First-principles data

Task: estimate the r²SCAN result for CuKMgSe$_2$ (P2/c, no. 13) (at p = 6 GPa).
Answer: a-axis lattice constant 7.381 Å, b-axis lattice constant 5.491 Å, c 5.898 Å, ρ$_{calc}$ 4.321 g cm⁻³, mean nearest-neighbour distance 2.492 Å and shortest Mg–neighbor distance in the first coordination shell 2.541 Å

Task: estimate the r²SCAN result for In2SbSe (P4/mmm).
Answer: a-axis lattice constant 4.232 Å, c 5.921 Å, ρ$_{calc}$ 6.739 g cm⁻³ and mean nearest-neighbour distance 2.960 Å

Experiment gives InSe (rhombohedral, R3m) a density of 5.59 g/cm³.
Task: estimate the r2SCAN+D3(BJ) result for InSe (indium monoselenide) (Cm, no. 8).
Answer: a-axis lattice constant 6.969 Å, b-axis lattice constant 4.023 Å, c 8.745 Å, ρ$_{calc}$ 5.445 g cm⁻³, mean nearest-neighbour distance 2.644 Å and avg. distance from Se to its 3 NNs 2.644 Å

Q: What does r²SCAN give for AgAlPtRu (F$\bar{4}$3m, no. 216)?
A: The a-axis lattice constant is 6.187 Å, the ρ$_{calc}$ is 12.09 g cm⁻³ and the mean nearest-neighbour distance is 2.679 Å.

Task: estimate the r²SCAN result for Cu$_3$RuY$_4$ (P4/mmm, no. 123).
Answer: a-axis lattice constant 3.437 Å, c 13.86 Å, ρ$_{calc}$ 6.563 g cm⁻³ and mean nearest-neighbour distance 2.966 Å

Q: What does r²SCAN give for C$_2$GaNb$_4$P (P$\bar{6}$m2, no. 187)?
A: The a-axis lattice constant is 3.240 Å, the c is 12.40 Å, the ρ$_{calc}$ is 7.310 g cm⁻³ and the mean nearest-neighbour distance is 2.323 Å.

Q: What does r²SCAN give for ordered Ga$_{0.8}$Al$_{0.2}$P (I$\bar{4}$m2, no. 119)?
A: The a-axis lattice constant is 3.861 Å, the c is 27.25 Å, the ρ$_{calc}$ is 3.765 g cm⁻³ and the mean nearest-neighbour distance is 2.363 Å.

As measured, unstrained Nb4N5 (I4/m) has a = 6.873, c = 4.298 Å (diffraction).
Task: estimate the r²SCAN result for Nb4N5 (I4/m) (+0.8% biaxial strain in the (001) plane).
Answer: a-axis lattice constant 6.938 Å, c 4.262 Å, ρ$_{calc}$ 7.150 g cm⁻³, mean nearest-neighbour distance 2.112 Å, shortest Nb–neighbor distance in the first coordination shell 2.089 Å and maximum first-shell bond length around niobium 2.240 Å

Measurements on Ru2Si (Pnma) at ambient pressure find a density of 9.749 g/cm³ (X-ray).
Q: What does GGA-PBEsol give for Ru$_2$Si (Fm$\bar{3}$m, no. 225) (at p = 12 GPa)?
A: The a-axis lattice constant is 5.484 Å, the ρ$_{calc}$ is 9.271 g cm⁻³, the mean nearest-neighbour distance is 2.375 Å, the shortest Si–neighbor distance in the first coordination shell is 2.375 Å, the maximum first-shell bond length around silicon is 2.375 Å and the (V − V$_0$)/V$_0$ is -4.454 %.

Task: estimate the r²SCAN result for Cu$_4$Te$_4$Ti (I$\bar{4}$2m, no. 121) (uniaxial strain ε = -0.75% along [110]).
Answer: a-axis lattice constant 5.934 Å, c 12.10 Å, ρ$_{calc}$ 6.332 g cm⁻³, mean nearest-neighbour distance 2.566 Å, shortest Cu–neighbor distance in the first coordination shell 2.546 Å and maximum first-shell bond length around copper 2.869 Å

As measured, HfO2 (tetragonal, P42/nmc) at ambient pressure has a density of 10.1 g/cm³.
Q: What does r²SCAN give for ferroelectric orthorhombic hafnium oxide (at p = 5 GPa)?
A: The a-axis lattice constant is 5.187 Å, the b-axis lattice constant is 4.978 Å, the c is 5.000 Å, the ρ$_{calc}$ is 10.83 g cm⁻³, the mean nearest-neighbour distance is 2.044 Å and the shortest Hf–neighbor distance in the first coordination shell is 2.016 Å.

Q: What does r²SCAN give for Mo$_2$V$_3$ (R$\bar{3}$m, no. 166)?
A: The a-axis lattice constant is 4.240 Å, the c is 13.60 Å, the ρ$_{calc}$ is 8.109 g cm⁻³, the mean nearest-neighbour distance is 2.595 Å, the shortest V–neighbor distance in the first coordination shell is 2.589 Å and the maximum first-shell bond length around vanadium is 3.052 Å.

Q: What does r²SCAN give for OTiZr$_3$ (Pm$\bar{3}$m, no. 221)?
A: The a-axis lattice constant is 4.478 Å, the ρ$_{calc}$ is 6.242 g cm⁻³ and the mean nearest-neighbour distance is 2.425 Å.

Task: estimate the r²SCAN result for FeCuN (P4/nmm) (at 8 GPa).
Answer: a-axis lattice constant 2.798 Å, c 7.559 Å, ρ$_{calc}$ 7.487 g cm⁻³, mean nearest-neighbour distance 1.961 Å, shortest Fe–neighbor distance in the first coordination shell 1.979 Å and maximum first-shell bond length around iron 2.166 Å

Task: estimate the r²SCAN result for GaMgP (P4/nmm, no. 129).
Answer: a-axis lattice constant 3.680 Å, c 8.568 Å, ρ$_{calc}$ 3.578 g cm⁻³ and mean nearest-neighbour distance 2.411 Å

Q: What does r²SCAN give for Nb$_{10}$PbSn (C2/m, no. 12) (uniaxial strain ε = -1.5% along [100])?
A: The a-axis lattice constant is 9.162 Å, the b-axis lattice constant is 7.020 Å, the c is 7.311 Å, the ρ$_{calc}$ is 9.333 g cm⁻³, the mean nearest-neighbour distance is 2.856 Å and the shortest Nb–neighbor distance in the first coordination shell is 2.846 Å.

Task: estimate the r2SCAN+rVV10 result for BrFNi (P2$_1$/m, no. 11).
Answer: a-axis lattice constant 5.603 Å, b-axis lattice constant 3.394 Å, c 5.996 Å, ρ$_{calc}$ 4.851 g cm⁻³, mean nearest-neighbour distance 2.157 Å and avg. distance from Ni to its 3 NNs 2.061 Å

Experimentally, Ge5La (Immm) has a = 4.029, b = 6.307, c = 9.978 Å (single crystal, single-crystal X-ray diffraction, on the paper's own axes).
Task: estimate the r²SCAN result for Ge$_5$La (Immm, no. 71).
Answer: a-axis lattice constant 3.982 Å, b-axis lattice constant 6.332 Å, c 10.08 Å, ρ$_{calc}$ 6.562 g cm⁻³, mean nearest-neighbour distance 2.687 Å and avg. distance from Ge to its 3 NNs 2.644 Å

Q: What does GGA-PBEsol give for AgHg2BSe2S2 (Pmn21)?
A: The a-axis lattice constant is 7.921 Å, the b-axis lattice constant is 6.751 Å, the c is 6.513 Å, the ρ$_{calc}$ is 7.074 g cm⁻³ and the mean nearest-neighbour distance is 2.183 Å.

In the lab, unstrained Sn (white tin, I41/amd) shows a density of 7.28 g/cm³ (293 K). In the lab, unstrained Sn (β-Sn, I41/amd) shows a = 5.83, c = 3.182 Å (polycrystal, matrix phase in melt-spun Sn-3.5Ag alloy, X-ray diffraction).
Task: estimate the r²SCAN result for beta-tin (I4$_1$/amd, no. 141) (uniaxial strain ε = +1.5% along [110]).
Answer: a-axis lattice constant 5.892 Å, c 3.196 Å, ρ$_{calc}$ 7.108 g cm⁻³, mean nearest-neighbour distance 3.053 Å, shortest Sn–neighbor distance in the first coordination shell 3.053 Å and maximum first-shell bond length around tin 3.196 Å

Q: What does r²SCAN give for Al$_3$AsInN$_3$ (P3m1, no. 156)?
A: The a-axis lattice constant is 3.394 Å, the c is 11.44 Å, the ρ$_{calc}$ is 4.548 g cm⁻³ and the mean nearest-neighbour distance is 1.996 Å.

Q: What does r²SCAN give for AlBN2 (Pmn21)?
A: The a-axis lattice constant is 2.830 Å, the b-axis lattice constant is 5.016 Å, the c is 4.518 Å, the ρ$_{calc}$ is 3.408 g cm⁻³, the mean nearest-neighbour distance is 1.636 Å and the shortest N–neighbor distance in the first coordination shell is 1.546 Å.

Q: What does r2SCAN+rVV10 give for Se$_3$TaTeW (P3m1, no. 156) (+1.5% equibiaxial strain in (0001))?
A: The a-axis lattice constant is 3.481 Å, the c is 13.28 Å, the ρ$_{calc}$ is 8.689 g cm⁻³, the mean nearest-neighbour distance is 2.608 Å, the shortest Se–neighbor distance in the first coordination shell is 2.572 Å and the maximum first-shell bond length around selenium is 2.576 Å.

As measured, unstrained Sb2Se2Te (R3m) has a = 4.112, c = 29.495 Å (diffraction).
Task: estimate the r2SCAN+D3(BJ) result for Sb$_2$Se$_2$Te (R3m, no. 160) (uniaxial strain ε = +1.2% along [1$\bar{1}$00]).
Answer: a-axis lattice constant 4.147 Å, c 29.39 Å, ρ$_{calc}$ 6.067 g cm⁻³, mean nearest-neighbour distance 2.901 Å, shortest Te–neighbor distance in the first coordination shell 2.961 Å and maximum first-shell bond length around tellurium 2.961 Å

Q: What does r²SCAN give for Hf2Mn3Ga (R-3m) (-0.5% biaxial strain in the (0001) plane)?
A: The a-axis lattice constant is 4.854 Å, the c is 12.55 Å, the ρ$_{calc}$ is 11.51 g cm⁻³, the mean nearest-neighbour distance is 2.582 Å, the shortest Hf–neighbor distance in the first coordination shell is 2.846 Å and the maximum first-shell bond length around hafnium is 3.052 Å.

Q: What does r²SCAN give for Nb2VRh (P4/mmm) (+3% biaxial strain in the (001) plane)?
A: The a-axis lattice constant is 3.250 Å, the c is 6.144 Å, the ρ$_{calc}$ is 8.689 g cm⁻³, the mean nearest-neighbour distance is 2.754 Å, the shortest V–neighbor distance in the first coordination shell is 2.743 Å and the maximum first-shell bond length around vanadium is 2.743 Å.

Q: What does r²SCAN give for GeO$_4$Ti (I$\bar{4}$m2, no. 119) (-2% equibiaxial strain in (001))?
A: The a-axis lattice constant is 3.634 Å, the c is 9.859 Å, the ρ$_{calc}$ is 4.706 g cm⁻³, the mean nearest-neighbour distance is 1.883 Å, the shortest Ti–neighbor distance in the first coordination shell is 1.899 Å and the maximum first-shell bond length around titanium is 2.037 Å.

Q: What does HSE give for GaN$_4$PZn$_2$ (I$\bar{4}$, no. 82) (+3% equibiaxial strain in (001))?
A: The a-axis lattice constant is 4.613 Å, the c is 8.180 Å, the ρ$_{calc}$ is 5.484 g cm⁻³, the mean nearest-neighbour distance is 1.800 Å, the shortest Ga–neighbor distance in the first coordination shell is 1.940 Å and the maximum first-shell bond length around gallium is 1.940 Å.

Task: estimate the r²SCAN result for Cd$_2$MgSSe$_2$ (Immm, no. 71).
Answer: a-axis lattice constant 3.922 Å, b-axis lattice constant 5.537 Å, c 11.80 Å, ρ$_{calc}$ 5.692 g cm⁻³, mean nearest-neighbour distance 2.728 Å and avg. distance from S to its 6 NNs 2.737 Å

Q: What does r2SCAN+D3(BJ) give for BS (boron monosulfide) (P$\bar{3}$m1, no. 164)?
A: The a-axis lattice constant is 3.044 Å, the c is 6.871 Å, the ρ$_{calc}$ is 2.583 g cm⁻³ and the mean nearest-neighbour distance is 1.820 Å.

Task: estimate the r²SCAN result for La2CuLiSi2 (Amm2).
Answer: a-axis lattice constant 8.075 Å, b-axis lattice constant 4.373 Å, c 7.573 Å, ρ$_{calc}$ 5.023 g cm⁻³, mean nearest-neighbour distance 2.755 Å and avg. distance from Li to its 3 NNs 2.525 Å

Q: What does GGA-PBEsol give for CuGaZr (F$\bar{4}$3m, no. 216)?
A: The a-axis lattice constant is 5.914 Å, the ρ$_{calc}$ is 7.207 g cm⁻³ and the mean nearest-neighbour distance is 2.561 Å.